PBEsol gives tetragonal YCuGa5 (P4/mmm) a volume of 17.5 Å³ per atom.

BLYP gives monoclinic Pd2AuIn4 (C2/m) a formation energy of -0.34 eV per atom.

r2SCAN+rVV10 gives Al3Zr (P4/mmm) (remark: doubtful: it includes the strain energy of another functional's geometry) a formation energy of -0.16 eV per atom. Measurements on Al3Zr (D023 tetragonal (tI16), I4/mmm) find a formation enthalpy of -206.4 kJ/mol (298 K, solution calorimetry in liquid Al).

PET-OMAD-S (machine-learned potential) predicts that A15 V3Ir (Pm-3n) (+1.2% biaxial strain in the (111) plane) has an energy relative to the unstrained cell of 4.582 meV/atom and a mean in-plane stress, positive in tension of 4.624 GPa.

PBEsol predicts that trigonal RbPtO6I (P312) has a shear modulus (Hill average) of 25.26 GPa, a Young's modulus (Hill average) of 65.91 GPa, an elastic constant C11 of 160.8 GPa, an elastic constant C12 of 82.43 GPa and an elastic constant C13 of 20.00 GPa.

LAK predicts that Heusler HfNi2Al (Fm-3m) has a computed band gap of 0.00 eV. As measured, HfNi2Al (Fm-3m) has a band gap of 0 eV (a metal, no gap).

PET-OMat-S (machine-learned potential) gives rhombohedral CdCN2 (R-3m) (-0.75% uniaxial strain parallel to [11-20]) a volume of 13.7 Å³ per atom. In the lab, unstrained CdCN2 (R-3m) shows a volume of 13.10 Å³/atom (diffraction).

r²SCAN gives rhombohedral Mo2VC2 (R-3m) (lattice fixed to that of Ta2VC2) a density of states within about 0.2 eV of the Fermi level of 0.689 states/eV per atom, a Drude plasma energy (mean over directions) of 5.631 eV, a Drude plasma energy (in the basal plane) of 6.026 eV, a Drude plasma energy (along c) of 4.743 eV, a resistivity times mean free path, ρλ (mean over directions) of 7.575 10⁻¹⁶ Ω m² and a resistivity times mean free path, ρλ (in the basal plane) of 6.731 10⁻¹⁶ Ω m².

TM gives cubic InP (F-43m) (under biaxial strain of -1.5% in the (110) plane) an energy relative to the unstrained cell of 4.831 meV/atom and a mean in-plane stress, positive in tension of -1.994 GPa.

r²SCAN gives Pd7Ir (Fm-3m) a lowest optical phonon at the zone centre (negative if imaginary) of 97.64 cm⁻¹.

r²SCAN gives AgPt3 (Pmmm) a phonon-limited resistivity at 300 K of 15.2 μΩ cm.

r²SCAN gives monoclinic Au2AsPO8 (C2) (+3.6% uniaxial strain parallel to [010]) (remark: doubtful: two programs disagree under PBEsol) a lattice constant a of 7.783 Å, a lattice constant b of 5.995 Å, a mean distance to the nearest neighbour of 1.682 Å, a shortest distance from As to its first shell of neighbours of 1.696 Å and a longest distance from As to its first shell of neighbours of 1.701 Å.